- monoclinic Li₃NbO₄ (C2/m): r²SCAN volume 9.3 Å³ per atom [measured: Li3NbO4 (I23): volume 9.36 Å³/atom (diffraction)]
- tetragonal Hf₂Hg₄Zn (P4/mmm): r²SCAN shear modulus 29 GPa, Young's modulus 78 GPa
- cubic IrBe (Pm3̄m): r²SCAN density 15.48 g/cm³, energy above competing phases -121 meV/atom, cohesive energy 6.04 eV/atom, states at Fermi level 0.57 per eV per atom
- orthorhombic WIr₃ (Pmmn): r²SCAN bulk modulus 377 GPa
- tetragonal Ti₄C₃N (I4/mmm), single copper impurity atom: r²SCAN heat of solution of Cu 2.58 eV, heat of solution of Cu at saturation 2.58 eV, change of volume by one atom of Cu 8.9 Å³, excess of the heat at saturation over that from the element 0.00 eV
- tetragonal MgBe₄O₅ (I4̄): r2SCAN+rVV10 density 3.04 g/cm³, energy above competing phases 101 meV/atom, cohesive energy 6.07 eV/atom
- (102)-oriented tetragonal Cu₂NiSi surface (P4/nmm), spin polarization neglected: r²SCAN work function 4.53 eV
- orthorhombic LiZn₂GaO₄ (Pmn2₁): r²SCAN calculated least direct gap 2.47 eV
- orthorhombic AgAu₂Al₃O₆ (Cmcm): HSE06 calculated band gap 2.18 eV
- Cs7GeAs7S15 (P1): HSE06 calculated band gap 2.78 eV
- tetragonal MgCuGa₂ (P4/mmm): r²SCAN density 6.03 g/cm³, energy above competing phases 130 meV/atom, cohesive energy 2.88 eV/atom, states at Fermi level 0.30 per eV per atom
- tetragonal FrLi₂Al₆Sb₃Te₆ (P4̄m2): r2SCAN+D4 density 4.52 g/cm³, energy above competing phases 30 meV/atom